Simulation summary

Crystal	Symmetry	Theory	Remark	Result	measured
TlAlAs2O6	P312	DD-r²SCANH with spin-orbit coupling	-	lowest direct band-to-band transition energy minus band gap in DD-r2SCANH 0.36 eV	-
cubic PtLi2	#225	r²SCAN	-	calculated density 6.79 g/cm3; ΔE vs. competing phases 328 meV atom⁻¹; energy of cohesion 3.17 eV atom⁻¹	-
tetragonal CdTl2F4	#139	r²SCAN+rVV10	-	calculated density 7.93 g/cm3; ΔE vs. competing phases 23 meV atom⁻¹; energy of cohesion 3.51 eV atom⁻¹	-
tetragonal CuNi2Mn	#123	GGA-PBE	-	net spin moment 1.08 μ_B/atom	-
orthorhombic ZnLuRbSe3	#63	r²SCAN	-	E_form -1.60 eV atom⁻¹	-
monoclinic Ti2InCl6	#12	r²SCAN+U+rVV10	the magnetic order is undecided	net spin moment 0.00 μ_B/atom	-
rhombohedral Be3BN3	#161	r²SCAN	-	E_form -1.07 eV atom⁻¹	-
monoclinic CoCl2·2H2O	#12	r²SCAN	-	largest local moment 2.52 μB; volume magnetization μ0M 0.00 T; magnetic energy difference ΔE = E_other − EFM (lowest-energy other order) -3 meV per magnetic atom	ordered moment = 3.3 μB (for Co), saturation moment per atom = 0.3333 μB (in a saturating field, 4 K, magnetization)